First-principles data

TaMoO4 (P21/c), (0 0 1) face, slab thickness = 7.4 Å; r2SCAN meta-GGA; computed energy band gap: 0.00 eV
HfZrS4 (P2/m), sheet, 1 layer; DFT-LDA; computed energy band gap: 0.96 eV
Cu4InGaAl2O8 (P2/m); HSE06 hybrid DFT; computed energy band gap: 2.52 eV
Ni2Cl3Br (C2/m), sheet, 2 layers; rev-vdW-DF2; computed energy band gap: 0.64 eV
Si3GeO8 (P3); r²SCANh; computed energy band gap: 6.00 eV
AuCuSn8 (C222); WC; computed energy band gap: 0.00 eV
TaSn3Se8 (C2/m); DFT-LDA; computed energy band gap: 0.00 eV
4H-ZnS (P63mc), (11-20) surface, 9.5 Å film; HSE06@PBE; computed energy band gap: 3.78 eV; vs lab value: bulk ZnS (4H, P63mc): band gap = 3.85 eV
KNaLa2Ti4O12 (Imm2); RPBE; computed energy band gap: 2.17 eV
YAlO3, (11-20) film, about 11 Å thick (on the ordered crystal's own axes); HSE06@PBE; computed energy band gap: 5.63 eV
Ga2In3As5 (R3m); r2SCAN meta-GGA (remark: doubtful: the gap is so narrow that the bands may be crossed or inverted); computed energy band gap: 0.07 eV
CrB-type BaPb; RPBE+D3; computed energy band gap: 0.00 eV
SnO2 (P3221), (0001) surface, 6.3 Å film; r2SCAN meta-GGA; computed energy band gap: 1.85 eV; vs lab value: bulk SnO2 (phase not stated): band gap = 3.6 eV (macroscopic bulk)
anatase-type ZrO2, (1 1 0) face, slab thickness = 7.1 Å; PW91; computed energy band gap: 3.23 eV; vs lab value: ZrO2 (phase not stated): band gap = 5.8 eV (gate oxide)
PbSnSSe (R3m), (11-20) face, slab thickness = 4.2 Å; HSE06@PBE; computed energy band gap: 1.88 eV
W3Mo (P21/m); DFT (PBE); computed energy band gap: 0.00 eV
GeSe2 (I-42d), (1 1 0) face, slab thickness = 15.0 Å; HSE06 hybrid DFT; computed energy band gap: 2.34 eV; vs lab value: bulk GeSe2 (amorphous): optical gap = 2.25 eV
Fe4CoPt5 (P4/mmm), (1 1 0) face, slab thickness = 7.6 Å; DFT (PBEsol); computed energy band gap: 0.00 eV
LaYGeI2 (R3m), 2D form, N = 2 layers; r2SCAN meta-GGA; computed energy band gap: 0.30 eV
Ga4PAs2Sb (Pmm2); HSE06 hybrid DFT; computed energy band gap: 1.17 eV
TiO2-II; HSE06 hybrid DFT; computed energy band gap: 4.13 eV; vs lab value: TiO2 (Pbcn): band gap = 3.18 eV (powder, nanostructure, valence-loss EELS and UV-VIS diffuse reflectance)
Au2BrCl (I-4m2); GW (G₀W₀@PBEsol); computed energy band gap: 2.24 eV
Pt2Ni (P-3m1), (0001) face, slab thickness = 19.4 Å; DFT (PBEsol); computed energy band gap: 0.00 eV
Na3Li5Se4 (P-43m); r²SCAN+D3(BJ); computed energy band gap: 3.45 eV
Fe2Ni3, film with its surfaces parallel to the (001) planes, roughly 13 Å in thickness, corresponding to a {110} face of the cubic parent; DFT (PBE); computed energy band gap: 0.00 eV
Fe4Co6AlGa (I4/mmm); DFT (PBEsol); computed energy band gap: 0.00 eV
NbWMo2 (Cmm2); DFT (PBE); computed energy band gap: 0.00 eV
rutile HfO2, (0 0 1) face, slab thickness = 4.8 Å; HSE06@PBE; computed energy band gap: 4.10 eV; vs lab value: HfO2 (phase not stated): band gap = 5.6 eV (approximate, gate dielectric)
IrSi2, film with its surfaces parallel to the (111) planes, about 10 Å thick, with aluminum in place of the outermost silicon; BLYP; computed energy band gap: 0.00 eV
Ga2PAs (Pmc21); DFT-LDA; computed energy band gap: 0.91 eV; vs lab value: Ga2PAs (alloy, F-43m): band gap = 2.0 eV (300 K)
ZnTe, (1 1 0) face, slab thickness = 4.3 Å; RPBE; computed energy band gap: 2.56 eV; vs lab value: bulk ZnTe (sphalerite, F-43m): band gap = 2.2 eV
Ba2SrTi3O9 (Cmmm); HSE06 hybrid DFT; computed energy band gap: 3.21 eV